Relaxed structures from a DFT study of Ca on Hf's site in HfO2 (P21/c)

They can include metastable forms and reference structures, such as a clean host or a free molecule. Learned potentials proposed many of the starting structures, and made any amorphous part.

A periodic cell (CaHf23O48, charge +2), relaxed in HSE06 with forces of up to 0.13 eV/Å left:
72
Lattice="5.9776 -5.1817 -5.2301 5.9776 5.1817 -5.2301 3.3847 0 10.4407" pbc="T T T"
O 8.429 0.806 -7.017
Hf 10.16 -0.239 -6.747
Hf 7.264 2.361 -6.336
O 8.971 -1.85 -5.864
O 10.795 1.244 -5.276
O 6.1 3.775 -5.254
O 6.258 -1.281 -5.13
O 11.38 -1.235 -5.126
O 8.014 1.675 -4.42
Hf 10.017 -2.398 -4.161
Hf 9.702 2.783 -4.119
Hf 6.74 0.241 -3.735
Hf 12.016 0.243 -3.718
O 8.011 -3.111 -3.395
O 8.557 -0.916 -3.446
O 5.255 1.297 -2.742
O 10.408 1.302 -2.715
O 5.265 -3.835 -2.573
O 5.77 -1.301 -2.523
O 10.874 -1.32 -2.533
O 5.667 3.757 -2.466
O 7.98 -3.652 -2.209
O 7.636 0.901 -1.877
O 12.82 0.971 -1.937
O 2.442 0.867 -1.741
Hf 14.469 -0.234 -1.557
Hf 4.145 -0.213 -1.536
Hf 9.344 -0.169 -1.484
Hf 6.247 -2.717 -1.053
Hf 6.476 2.373 -1.145
O 3.011 -1.747 -0.785
O 8.07 -1.65 -0.845
O 8.131 3.592 -0.824
O 4.877 1.269 -0.127
O 10.006 1.266 -0.119
O 5.313 -1.267 0.103
O 10.417 -1.269 0.082
O 7.269 -3.637 0.52
O 7.213 1.694 0.735
O 12.373 1.628 0.77
Hf 8.883 -2.417 0.984
Hf 8.896 2.819 1.066
Ca 0.798 0.018 1.45
Hf 6.073 0.191 1.488
Hf 11.109 0.208 1.517
O 7.694 -0.975 1.799
O 7.685 4.24 1.848
O 12.748 -0.955 1.883
O 2.756 -0.825 1.872
O 9.555 -3.853 2.396
O 4.543 1.307 2.455
O 9.539 1.335 2.472
O 5.036 -1.375 2.747
O 9.998 -1.334 2.659
O 10.039 3.848 2.668
O 6.798 0.897 3.364
Hf 3.55 -0.294 3.667
Hf 8.447 -0.228 3.682
Hf 10.6 -2.733 3.975
Hf 5.598 2.375 4.121
Hf 5.644 -2.838 4.151
O 7.303 -1.699 4.474
O 7.163 3.587 4.469
O 9.219 -3.849 5.026
O 4.022 1.237 5.035
O 9.072 1.206 5.101
O 4.523 -1.289 5.317
O 6.303 1.683 5.993
Hf 8.08 -2.422 6.318
Hf 7.982 2.804 6.297
Hf 5.146 0.181 6.723
O 6.843 -0.913 7.052
